First-principles data

## orthorhombic MoTa$_{7}$ (space group Cmmm)
PBEsol results
V/N: 17.3 Å3/atom

## rhombohedral Pb$_{2}$S$_{3}$SeSn$_{2}$ (space group R-3m)
PET-OMAD-S (machine-learned potential) results
V/N: 25.4 Å3/atom

## hexagonal AlNiSc (space group P6$_{3}$/mmc)
PBEsol results
V/N: 15.5 Å3/atom

## monoclinic Ag$_{2}$Sn (space group C2/c)
SevenNet-l3i5 (machine-learned potential) results
V/N: 20.5 Å3/atom

## MgCdSSe (space group P3m1), at 6 GPa
PBEsol results
V/N: 23.2 Å3/atom

## orthorhombic HgTe$_{4}$Zn$_{3}$ (space group Pmm2)
r2SCAN results
V/N: 30.1 Å3/atom

## c-boron monoarsenide, uniaxial [001] strain of -2%
WC results
V/N: 13.5 Å3/atom
experimental value: unstrained BAs (F-43m): volume 13.63 Å³/atom (diffraction)

## α-RbN3 (space group I4/mcm)
OFR2 results
V/N: 18.1 Å3/atom

## orthorhombic Li$_{3}$Na$_{3}$Po$_{2}$Te (space group Imm2), uniaxial [001] strain of +1.5%
PBEsol+D3(BJ) results
V/N: 27.5 Å3/atom

## rock-salt sodium bromide (space group Fm-3m), 1.5 GPa
PET-OMat-S+D3(BJ) (machine-learned potential) results
V/N: 24.3 Å3/atom
experimental value: NaBr (Fm-3m) at ambient pressure: volume 26.65 Å³/atom (305 K, diffraction)

## IrSnS (space group P21/c)
SevenNet-0+D3(BJ) (machine-learned potential) results
V/N: 18.6 Å3/atom

## ZnSe (space group Fm-3m)
optB88-vdW results
V/N: 19.7 Å3/atom
experimental value: ZnSe (F-43m): volume 22.55 Å³/atom (diffraction)

## cubic BRh$_{6}$Ti$_{2}$ (space group Fm-3m)
r2SCAN results
V/N: 13.4 Å3/atom

## tetragonal Al$_{2}$InRh$_{3}$ (space group P4/mmm)
r2SCAN+D3(BJ) results
V/N: 14.1 Å3/atom

## rhombohedral CoIr$_{3}$Sb$_{4}$Te$_{4}$ (space group R3), (0001) biaxial strain, ε = +1.2%
SCAN+rVV10 results
V/N: 21.5 Å3/atom

## monoclinic Bi$_{3}$CsRb$_{2}$SSe$_{3}$Te$_{2}$ (space group Cm)
PBEsol results
V/N: 33.5 Å3/atom